| Formula | Symmetry | System | Functional | Mean atomic volume [A^3/atom] | observed |
|---|---|---|---|---|---|
| 4H-Ag | P6_3/mmc, no. 194 | - | PBE | 17.9 | volume 18.04 Å³/atom (diffraction) |
| Sn2Ge2Se2TeS | Pm | 2 + 2 superlattice | r2SCAN+rVV10 | 26.1 | - |